crystal; space group; case; method; remark; result; experiment
PtInAl; F-43m; +1.2% biaxial strain in the (001) plane; DFT (LDA); -; "DOS near EF (about ±0.2 eV) 0.377 states/eV per atom; mean Fermi velocity ⟨vF⟩ 10.91 10⁵ m/s; strain energy 2.615 meV/atom; mean biaxial stress (tension positive) 1.728 GPa"; -
zinc-blende InP; F-43m; -1% biaxial strain in the (001) plane; SCAN; -; mh* (harmonic average over directions) 0.134 m₀; unstrained InP (F-43m): hole mass 0.4 m_e (averaged)
TiVC2; R-3m; (11-20) plane strained biaxially by +2%; GFN1-xTB (tight binding); -; mean atomic volume 9.3 Å³/atom; -
Er3CrRh2; Fd-3m; -; DFT-PBE; -; length of lattice vector a 12.54 angstrom; -
ZnCdGeO3; P4mm; -; r2SCAN+rVV10; -; mean atomic volume 14.1 Å³/atom; -
GeSi3O8; C2/m; -; DFT-r2SCAN; doubtful: it includes the strain energy of another functional's geometry; ΔHf -2.63 eV per atom; -
AgAlO2; P63/mmc; +0.5% biaxial strain in the (0001) plane; DFT-r2SCAN; doubtful; mh* (harmonic average over directions) 2.250 m₀; -
CdZnSe2; R3m; -; Stillinger-Weber (force field); without LO-TO splitting; top zone-centre optical mode 318 cm^-1; -
delafossite CuRhO2; R-3m; -; DFT-PBEsol; without LO-TO splitting; top zone-centre optical mode 688 cm^-1; -
Ni6CSi2; P-62m; -; DFT-PBEsol; -; mean atomic volume 9.9 Å³/atom; -
In2GaAlO6; P-6m2; -; HSE06+D3(BJ)-ATM; -; calculated VBM–CBM gap 3.77 eV; -
Si-XII; -; -; GFN1-xTB (tight binding); -; mean atomic volume 19.9 Å³/atom; Si (Fd-3m): volume 20.02 Å³/atom (diffraction)